DFT results

formula  symmetry  system  method  result  measured
rhombohedral Ge2AsTe3I  R-3m  -  r²SCAN+D4  calculated direct band gap 0.55 eV  -
Bi2Sb2F15  P1  -  HSE06  calculated direct band gap 5.37 eV; mass per unit volume 4.74 g/cc  -
La2Mn3O9  C2/m  -  r2SCAN  atomic volume 11.5 Å^3/atom  -
rhombohedral KTbS2  R-3m  -  r2SCAN  atomic volume 26.1 Å^3/atom  volume 25.94 Å³/atom (295 K, diffraction)
monoclinic Al39HfN40  Cm  -  HSE06  calculated energy band gap 1.20 eV  -
tetragonal KBaZrTaO6  P4/nmm  -  r2SCAN  bulk modulus B 179 GPa  -
GdIn17SnSe8S9  P3m1  -  r²SCAN+rVV10  calculated energy band gap 0.81 eV  -
BeGeAs2  I-42d  -  DD-RSH-CAM with spin-orbit coupling  calculated energy band gap 1.17 eV  -
cubic Mn5As4  P-43m  (210) face  r2SCAN  WF 5.02 eV  -
hexagonal Sc2Mg2Zr4Nb2Al9  P-6m2  -  r2SCAN  atomic volume 18.5 Å^3/atom  -
trigonal KHf6N8  P-3m1  -  r²SCAN+rVV10  atomic volume 14.4 Å^3/atom  -
hexagonal SrRh6SbAs3  P-6m2  H interstitial defect (H_i)  LDA  binding energy Eb of one inserted H atom -0.29 eV; change in cell volume induced by one extra hydrogen atom 2.7 Å3; net cell magnetic moment change ΔM for one added H atom 0.00 Bohr magnetons  -